{"formula": "TiVB₆", "sg": "Cm", "xc": "LDA", "calculated band gap [eV]": 0.0}
{"formula": "Ga2AlB2As5", "sg": "Cm", "case": "-1% biaxial strain in the (010) plane", "xc": "AK13", "calculated smallest direct gap [eV]": 1.454}
{"formula": "LuCo₂Ni", "sg": "P4/mmm", "xc": "LDA", "remark": "doubtful: it includes the strain energy of another functional's geometry", "formation energy [eV/atom]": -0.1}
{"formula": "SrCF", "sg": "C2/m", "case": "-4.5% biaxial strain parallel to (001)", "xc": "r²SCAN", "calculated smallest direct gap [eV]": 4.252}
{"formula": "Mn₂W₃Sn", "sg": "Cmmm", "xc": "r²SCAN", "formation energy [eV/atom]": 0.3}
{"formula": "In₂Ga₃As₂Sb₃", "sg": "R3m", "case": "in the unit cell of In₂Ga₃P₂Sb₃", "xc": "r²SCAN", "mean distance to the nearest neighbour [Å]": 2.577, "mean distance from the As site to its 4 nearest neighbours [Å]": 2.570}
{"formula": "PtFe₂CoNi", "sg": "P4mm", "xc": "r²SCAN", "remark": "doubtful: it includes the strain energy of another functional's geometry", "formation energy [eV/atom]": -0.1}
{"formula": "MgPbSn₂Te₄", "sg": "Imma", "case": "ordered Imma structure with 62% unlike-atom pairs", "xc": "PET-OMAD-S (machine-learned potential)", "transverse speed of sound in a polycrystal [km/s]": 1.850, "elastic Debye temperature [K]": 196.1}
{"formula": "Ti₆IrNi", "sg": "Pm3̄", "xc": "SevenNet-l3i5 (machine-learned potential)", "shear modulus (Hill average) [GPa]": 38.43, "Young's modulus (Hill average) [GPa]": 106.4, "elastic constant C11 [GPa]": 209.0, "elastic constant C12 [GPa]": 124.6, "elastic constant C44 [GPa]": 36.10, "Poisson's ratio (Hill average)": 0.384}
{"formula": "YTaN₂O", "sg": "Fmmm", "xc": "PBEsol", "remark": "doubtful", "electron effective mass [m_e]": 0.40}
{"formula": "Nb₃MoSe₂Te₆", "sg": "P3m1", "xc": "revTPSS", "remark": "doubtful: it includes the strain energy of another functional's geometry", "formation energy [eV/atom]": -0.5}
{"formula": "HfO₃", "sg": "Cmcm", "xc": "DD-RSH-CAM", "calculated smallest direct gap [eV]": 7.264}
{"formula": "keatite (SiO2)", "sg": "P43212", "xc": "DD-PBE0", "calculated smallest direct gap [eV]": 10.15, "expt.": "SiO2 (P42/mnm): optical gap = 8.75 eV (single crystal, 290 K, optical absorption threshold)"}
{"formula": "HfSi₃C₄", "sg": "Amm2", "case": "ordered Amm2 structure", "xc": "evGW0@r²SCAN", "median energy of the optical transitions [eV]": 6.293}
{"formula": "gamma-SeO₂", "case": "-1% biaxial strain parallel to (001)", "xc": "r²SCAN+D3(BJ)", "calculated band gap [eV]": 4.1}
{"formula": "Sr2CrTaO6", "sg": "P4/mcc", "xc": "r²SCAN", "remark": "not the ground state", "formation energy [eV/atom]": -3.1}
{"formula": "Sr₂UCu₂S₅", "sg": "C2/m", "case": "shear strain of +4.5% between the [001] and [010] directions", "xc": "PBEsol+SOC", "magnetic moment [μB/atom]": 0.2}
{"formula": "W₂Fe₃P", "sg": "P6₃/mmc", "xc": "PBEsol", "volume [Å³/atom]": 12}
{"formula": "Sc₄RhCu₂Pb", "sg": "R3̄m", "case": "in the unit cell of Sc₄RhCu₂Ga", "xc": "r²SCAN", "mean distance to the nearest neighbour [Å]": 2.690, "mean distance from the Pb site to its 14 nearest neighbours [Å]": 3.067}
{"formula": "IrCoNi₂Al₄", "sg": "Pmmm", "xc": "PET-OMat-S (machine-learned potential)", "energy relative to the Pmm2 order [meV/atom]": 4.251}
{"formula": "SrBi₂O₆", "sg": "P3̄1m", "case": "pressurized to 2.5 GPa", "xc": "PBEsol", "volume [Å³/atom]": 16, "expt.": "SrBi2O6 (P-31m) at ambient pressure: volume = 15.77 Å³/atom (diffraction)"}
{"formula": "RuIrCo₄", "sg": "C2/m", "xc": "r²SCAN", "magnetic moment [μB/atom]": 1.6}
{"formula": "XeF₄", "sg": "I4/m", "case": "pressurized to 2 GPa", "xc": "evGW@r²SCAN", "calculated band gap [eV]": 8.3}
{"formula": "La₂CoAg", "sg": "P4/mmm", "xc": "r²SCAN", "density [g/cm³]": 7.644, "mean distance to the nearest neighbour [Å]": 3.088, "lattice constant a [Å]": 3.551, "lattice constant c [Å]": 7.661, "shortest distance from Ag to another atom [Å]": 3.317}